First-principles data

Al3InSc2N6 (space group C2/m, #12) | LAK (remark: doubtful: it includes the strain energy of another functional's geometry) | formation energy -1.1 eV atom⁻¹
ordered ZrSi0.5Ge0.5 (space group Pmmm, #47) | r2SCAN | formation energy -0.6 eV atom⁻¹
BiMg3PAs2 (space group P-6m2, #187) | PET-MAD-S 1.6 (machine-learned potential) (remark: without LO-TO splitting) | highest optical phonon frequency at Γ 417 cm^-1
Sc6InN7 (space group R-3m) | PBEsol | V/N 11 Å3/atom
beta-GeBr4 | revTPSS | conduction-band effective mass 0.97 m_e
ordered Ge0.25Si0.75O2 (space group P3, #143) | PBEsol | conduction-band effective mass 0.63 m_e
ordered Ga0.75Al0.25N (space group R-3m, #166), +1.5% biaxial strain in the (0001) plane | PET-OMat-S (machine-learned potential) | V/N 10 Å3/atom
ScGaAlN3 (space group I4mm) | PBEsol | formation energy -1.2 eV atom⁻¹
NiAl7 (space group P-6m2) | PBEsol | V/N 15 Å3/atom
Ag2Cs2SiGeO6 (space group C2, #5) | PBE (remark: doubtful: it includes the strain energy of another functional's geometry) | formation energy -1.5 eV atom⁻¹
Zr3Se2Te4 (space group P3m1, #156) | PBE+D3(BJ) | formation energy -1.0 eV atom⁻¹
Zn3SSeTe (space group P3m1) | PBEsol | C13 37.05 GPa | C33 116.8 GPa | C44 23.89 GPa | ν_VRH 0.304 | v_L (polycrystal) 4.354 km/s | transverse sound velocity v_t of the polycrystalline aggregate 2.312 km/s
Ni2Fe (space group I4/mmm, #139) | SevenNet-l3i5 (machine-learned potential) | bulk modulus B_0 222 GPa
GeBiSb3S7 (space group P3m1, #156) | LDA | directionally averaged hole effective mass (harmonic mean) 0.333 m_e
AlIn4BN6 (space group P3m1, #156), at 16 GPa | PBEsol | computed band gap E_g 0.1 eV
AlGa2P2As (space group P3m1, #156) | PBEsol | formation energy -0.4 eV atom⁻¹
cubic SrTiO3 (space group Pm-3m), +2% uniaxial strain along [001], other dimensions held | r2SCAN | lowest ω_opt(Γ) (< 0 if imaginary) -175.5 cm^-1
AlIn2AsSb2 (space group C2/m, #12) | PET-MAD-S 1.6 (machine-learned potential) | formation energy 0.0 eV atom⁻¹
cinnabar HgTe | HSE06 | computed band gap E_g 1.1 eV; vs measured: HgTe (F-43m): band gap = 0 eV (a semimetal, at an unstated temperature)
Al2CuAg (space group P4mm, #99), -3% uniaxial strain along [100] | PBEsol (remark: doubtful) | total energy per atom referenced to zero strain 4.704 meV/atom
CrSi2 (space group Fm-3m, #225) | HSE06 | maximum atom-resolved spin moment 3.365 Bohr magnetons
NbSiC2 (space group P6_3mc, #186) | SevenNet-0 (machine-learned potential) | G_Hill 67.28 GPa | modulus of elasticity (Hill average) 181.0 GPa | C11 300.8 GPa | C12 135.8 GPa | C13 139.7 GPa | C33 319.1 GPa
ordered Hf0.5Zr0.5N (space group P-6m2, #187) | revPBE (remark: doubtful) | ⟨v_F⟩ 5.664 10⁵ m/s
LiBeAs (space group P4/nmm), +1% uniaxial strain along [100] | GLLB-SC | directionally averaged hole effective mass (harmonic mean) 0.319 m_e
ZnHg2CdTe4 (space group Pmm2, #25), -2.4% uniaxial strain along [001] | PBE | computed band gap E_g 0.0 eV
Ga2ScBAs4 (space group Pm, #6) | PBE | average distance from the As site to the atoms in its nearest-neighbour shell 2.405 Å
ZnMnBe4 (space group F-43m, #216) | PET-OMat-S (machine-learned potential) | formation energy -0.1 eV atom⁻¹
cubic perovskite GaLaO3 | r2SCAN | V/N 12 Å3/atom; vs measured: GaLaO3 (Pnma): volume = 11.74 Å³/atom (diffraction)
MgCd2Zn2S5 (space group R3m), at 4 GPa | mBJ | directionally averaged hole effective mass (harmonic mean) 0.725 m_e
NaI (space group Pm-3m, #221) | PBEsol | conduction-band effective mass 0.24 m_e
ZnRuZrMg (space group F-43m, #216) | SevenNet-l3i5 (machine-learned potential) | V/N 17 Å3/atom
HfMoS4, atomically thin sheet, on the lattice of MoReS4 | PBE | average nearest-neighbor distance ⟨d_NN⟩ 2.427 Å | separation of the outermost nuclei along the surface normal 3.358 Å | average nearest-neighbor distance at the 6-coordinate Hf site 2.497 Å